Calculated properties

## AuCu3-type lanthanum tristannide
HSE06 results
volume: 27.5 Å3/atom
lab value: volume = 27.17 Å³/atom (diffraction)

## InPt2Mg in I4/mmm
PBEsol results
elastic Debye temperature θ_D: 283.6 K

## BaHfSb2O8 in P-3m1
HISS+SOC results
calculated smallest direct gap: 5.303 eV

## CsRbPdF4 in Pmmm
HSE06 results
calculated bandgap: 4.07 eV

## Al2CuCo3 in P4mm, -3% (001) biaxial strain
PBEsol results
strain component in the direction normal to (001): 4.812 %

## In2C3N6 in C2/m, -3% uniaxial deformation along [100]
r²SCAN+D4 results
volume: 11.4 Å3/atom

## MgLiKO2 in C2/m
r²SCAN results
volume: 12.9 Å3/atom

## Ti6AlSb2 in P-62m
PBEsol results
remark: without LO-TO splitting
highest-frequency Γ mode without LO–TO splitting: 461 cm^-1

## PdNaO6Br in P312
LDA results
remark: doubtful
hole effective mass (harmonic mean over directions): 3.838 m_0

## RbCsGeBrCl3 in Imm2
HISS results
calculated bandgap: 2.17 eV

## NbScCa2O6 in Fm-3m
MACE-MPA-0 (machine-learned potential) results
formation energy per atom: -3.11 eV atom⁻¹

## SnAu2MgBa in I-4m2
r²SCAN results
formation energy per atom: -0.67 eV atom⁻¹

## BiZrLa in P4/nmm
vdW-DF2 results
volume: 32.0 Å3/atom

## TiGe2O6 in P-31m
r²SCAN results
formation energy per atom: -2.26 eV atom⁻¹

## SrSnN2 in I-42d
r²SCAN results
electron effective mass m*: 0.25 m_0

## barium orthogermanate in I4/mmm, same cell size and shape as Ba2SnO4
r²SCAN results
remark: without LO-TO splitting
highest-frequency Γ mode without LO–TO splitting: 538 cm^-1

## BiIn4 in P-3m1, +0.8% uniaxial deformation along [1-100]
MACE-MPA-0 (machine-learned potential) results
volume: 28.9 Å3/atom

## rock-salt tin monoselenide in Fm-3m, -1.5% uniaxial deformation along [111]
optPBE-vdW results
elastic strain energy: 0.934 meV atom⁻¹
stress along the uniaxial loading direction (positive for tension): -0.693 GPa

## silver(II) triflate in P-1
HSEsol results
electronic density of states near the Fermi level (within about 0.4 eV): 0.097 states/eV per atom

## V3Ba2O9 in P21, -1% (001) biaxial strain
HSE06 results
maximum atom-resolved spin moment: 0.780 Bohr magnetons
elastic strain energy: 1.087 meV atom⁻¹
average in-plane stress (tensile positive): -1.172 GPa

## K2H2S in C2/c
PBEsol results
lowest ω_opt(Γ) (< 0 if imaginary): -106.9 cm^-1
mean clamped-ion dielectric constant: 3.370
directionally averaged long-wavelength refractive index: 1.836

## Zr4CoPd in P4/mmm
PBEsol results
crystallographic density D_x: 7.928 g cm⁻³
average nearest-neighbor distance ⟨d_NN⟩: 2.807 Å
a: 3.228 Å
unit-cell parameter c: 10.66 Å
average distance from the Zr site to its first coordination shell: 3.075 Å

## AgCa2LiBr6 in R3, +4.5% axial strain along [1-100] at fixed cross-section
HSE06 results
calculated smallest direct gap: 4.484 eV
elastic strain energy: 6.251 meV atom⁻¹
stress along the uniaxial loading direction (positive for tension): 1.431 GPa

## calcium nitride in P-3m1, +1.2% (10-10) biaxial strain
TPSSh results
volume: 17.6 Å3/atom

## Li3NbS3Te in R3m, +1% biaxial strain in the (0001) plane
DSH results
calculated bandgap: 4.37 eV

## Nb2HfN in P4/nmm
r²SCAN results
electronic density of states near the Fermi level (within about 0.2 eV): 0.747 states/eV per atom

## PdCaP2O6 in R3
MACE-MPA-0 (machine-learned potential) results
remark: doubtful: the cell is unstable against strain in DFT
bulk modulus B: 21 GPa

## ordered In0.75Ga0.25 in Pm-3m
r²SCAN+D3(BJ)-ATM results
calculated bandgap: 0.00 eV

## CuNi2Co in P4/mmm
PBEsol results
electronic density of states near the Fermi level (within about 0.4 eV): 1.350 states/eV per atom
spin polarization near the Fermi level: -68.84 %
Γ-point frequency of the computational cell's topmost phonon branch: 299.1 cm^-1
maximum atom-resolved spin moment: 1.681 Bohr magnetons

## SnInAgO4 in I-4
r²SCAN+D3(BJ) results
remark: doubtful: it relaxed to a cell whose proportions differ from the given one's by over 8%
hole effective mass (harmonic mean over directions): 2.794 m_0

## SnAl2MgO6 in P-3m1
rVV10 results
calculated bandgap: 0.00 eV

## LuNaPo2 in R-3m
vdW-DF-C09 results
volume: 32.0 Å3/atom